r²SCAN run on Zr3Ni6Be2 (space group Im-3m) finished: calculated VBM–CBM gap = 0.00 eV
r2SCAN+rVV10 run on Sn2Pb3Nb3Ti6K (space group C2/m, monoclinic) finished: calculated VBM–CBM gap = 0.00 eV
r²SCAN run on SrH2F4 (space group Fddd, orthorhombic) finished: calculated VBM–CBM gap = 8.33 eV
HSE run on Cd3Ca5O8 (space group R-3m, rhombohedral) finished: calculated VBM–CBM gap = 3.77 eV
r2SCAN+D4 run on ZnBiO2F (space group P4mm, tetragonal) finished: calculated VBM–CBM gap = 1.50 eV
HSE run on Sr2Sb2O7 (strontium pyroantimonate) (space group Imma, orthorhombic) finished: calculated VBM–CBM gap = 3.34 eV [lab value: band gap 4.0 eV (weberite)]
HSE run on Bi2Co2VSc (space group I-42d, tetragonal) finished: calculated VBM–CBM gap = 1.24 eV
r²SCAN run on La2NdO4 (space group P3m1) (remark: 4f levels left out) finished: calculated VBM–CBM gap = 0.12 eV
HSE run on AlZn2CuS4 (space group P-42m, tetragonal) finished: calculated VBM–CBM gap = 2.79 eV
r2SCAN+rVV10 run on RuAsSe (space group P21/c, monoclinic) finished: calculated VBM–CBM gap = 0.72 eV
evGW0 run on rutile GeO2 (space group P42/mnm) finished: calculated VBM–CBM gap = 4.78 eV [lab value: band gap 4.6 eV (rutile, single crystal, spectroscopic ellipsometry)]
HSE run on Os2TiGe (space group Fm-3m) finished: calculated VBM–CBM gap = 0.59 eV